According to PET-OMAD-S (machine-learned potential), TiRuIrAl (space group F-43m) has an incompressibility of 221 GPa.
Measurements on YPO4 (I41/amd) find a bulk modulus of 132 GPa (zircon, ultrasound). At the PBEsol level, zircon-type yttrium phosphate shows an incompressibility of 147 GPa.
In the lab, unstrained ZnTe (cubic ZnS type, F-43m) shows a bulk modulus of 51 GPa (mean cation polyhedral modulus, equals crystal's by symmetry). According to PBEsol, zinc-blende ZnTe (uniaxial [111] strain of +2%) has an incompressibility of 49 GPa.
At the r2SCAN level, WMoGe (space group R3m) shows an incompressibility of 198 GPa.